We ran DFT (r2SCAN) on AgCuI2 (silver copper iodide) [P4/nmm] and found that its electron effective mass is 0.28 electron masses. When TlTaBr6 (thallium tantalum bromide) [C2/c] is calculated with DFT (r2SCAN), the electronic permittivity is 5.00. When intermetallic LiPt2Cu [Pmm2] is calculated with DFT (r2SCAN), the resistivity at 300 K of a square wire 8 nm wide in r2SCAN is 8.0 μΩ cm. We ran DFT-PBEsol on Ca4Al4Si4H3 [P3m1] and found that its formation energy is -0.4 eV per atom. When defect chalcopyrite In2ZnTe4 is calculated with r2SCAN+rVV10, the electron effective mass is 0.16 electron masses. When K6SrO4 (potassium strontium oxide) [P-43m] is calculated with r2SCAN with independent particles and HSE06's gap, the electronic permittivity by independent particles is 2.74, the Abbe number is 16.9, the spread of the onset of absorption between polarisations is 0.00 eV, the limiting solar efficiency of a film 500 nm thick is 0.8 % and the absorption coefficient at 589 nm is 0.00 per μm. When RbNaMg2F6 (rubidium sodium magnesium fluoride) [R3] (element: Na) is calculated with r2SCAN, harmonic, the root-mean-square displacement of Na along one axis at 298 K by r2SCAN is 0.193 Å. We ran the Bethe-Salpeter equation (on r2SCAN's bands) on K4Br3Cl [Pm-3m] and found that its binding energy of the lowest singlet exciton by the Bethe-Salpeter equation is 0.990 eV, its height of the first bright exciton above the lowest singlet is 0.000 meV, its separation of the lowest singlet from the first that isn't dark is 0.000 meV, its total oscillator strength of the first bright exciton is 8.40 per nm³, its best-polarised oscillator strength of the first bright exciton is 8.4 per nm³ and its height of the lowest singlet exciton above the lowest triplet is 154.8 meV. We ran anisotropic Eliashberg theory in PBEsol on Hf2TcH (hafnium technetium hydride) [I-4m2] and found that its superconducting temperature by anisotropic Eliashberg theory is 0.7 K. We ran DFT-PBEsol on Ni2Zn3 [P4/m] and found that its phonon-limited resistivity at 300 K is 8 μΩ cm. When Na2BeTe2 [Ibam] is calculated with r2SCAN+rVV10, the formation energy is -0.8 eV per atom. We ran DFT (r2SCAN) on Hf2Be2Zn [Cmmm] and found that its magnetic moment is 0.0 μB per atom. We ran DFT (r2SCAN) on CsZnSb2 (cesium zinc antimonide) [P2_1/c] and found that its density is 4.78 g/cm³ and its cohesive energy is 2.16 eV/atom. We ran r2SCAN+rVV10 on NaCaLaN2 (sodium calcium lanthanum nitride) [P3m1] and found that its formation energy is -0.9 eV per atom. When BaCu2SnSe4 (barium copper tin selenide) [Ama2] is calculated with hybrid DFT (HSE06), the calculated least direct gap is 1.57 eV. Experimentally, it has a band gap of 1.72 eV (orthorhombic). We ran r2SCAN, averaged at 300 K on BaZnSi2O6 [C2/c] and found that its mean hole mass is 3.48 mₑ. We ran r2SCAN+rVV10 on Na3SbTe4 [I-43m] and found that its volume is 32 Å³ per atom. We ran DFT (r2SCAN) on Cr2VN3 [P-62m] and found that its density is 6.69 g/cm³, its energy above competing phases is 236 meV/atom, its cohesive energy is 5.13 eV/atom and its states at Fermi level is 0.43 per eV per atom. We ran r2SCAN+rVV10 on BiSbOS2 [P4/nmm] and found that its density is 6.57 g/cm³, its energy above competing phases is 29 meV/atom and its cohesive energy is 3.60 eV/atom. When Mg2OsSi (magnesium osmium silicide) [P6_3/mmc] is calculated with DFT (r2SCAN), the formation energy is -0.3 eV per atom. When NaAsTe2 [R-3m] is calculated with DFT (r2SCAN), the density is 5.11 g/cm³, the energy above competing phases is 51 meV/atom and the cohesive energy is 2.53 eV/atom. We ran DFT (r2SCAN) on Li2TbN2 (lithium terbium nitride) [I4/mmm] (remark: 4f moments left out) and found that its largest atomic moment is 0.36 μB, its magnetisation is 0.00 T and its lead of parallel spins over the best other order is -12 meV per magnetic atom. We ran DFT-PBEsol on NaYO2 (sodium yttrium oxide) [R-3m] and found that its volume is 14 Å³ per atom. When NaYO2 (C2/c) is measured, the volume is 13.62 Å³/atom (diffraction). When chalcopyrite GaAgTe2 is calculated with HSE06+D3, the formation energy is -0.3 eV per atom. When it is measured, the formation enthalpy is -140.2 kJ/mol. We ran DFT (r2SCAN) on La3In4Ge (lanthanum indium germanide) [I4/mcm] and found that its density is 6.87 g/cm³, its energy above competing phases is 10 meV/atom, its cohesive energy is 3.89 eV/atom and its states at Fermi level is 0.72 per eV per atom. When K4HfO4 [C2/c] is calculated with DFT (r2SCAN), the density is 3.76 g/cm³, the energy above competing phases is 24 meV/atom and the cohesive energy is 4.60 eV/atom. When MgCu2-type Pt2Y is calculated with DFT (r2SCAN), the formation energy is -1.2 eV per atom. When intermetallic Nb3Bi2 [I4/mmm] is calculated with DFT (r2SCAN), the magnetic moment is 0.0 μB per atom. When BePdF4 (beryllium palladium fluoride) [I-4] is calculated with Slack's formula on r2SCAN's elastic constants, the lattice thermal conductivity at 300 K by Slack's formula is 4.2 W/(m K). When Tl7Se8 [Fm-3m] is calculated with isotropic Eliashberg theory in r2SCAN, the superconducting temperature by isotropic Eliashberg theory is 4.7 K. We ran DFT-PBEsol on tetragonal WCaO4 and found that its magnetic moment is 0.0 μB per atom. We ran DFT (r2SCAN) on PbSnI4 (lead tin iodide) [Pmc2_1] and found that its density-of-states mass of the electrons is 0.47 mₑ, its electron mass in the lightest direction is 0.28 mₑ, its electron mass in the heaviest direction is 1.67 mₑ, its electrons' distance to the next band at their edge is 0.22 eV, its density-of-states mass of the holes is 1.13 mₑ and its hole mass in the lightest direction is 0.76 mₑ.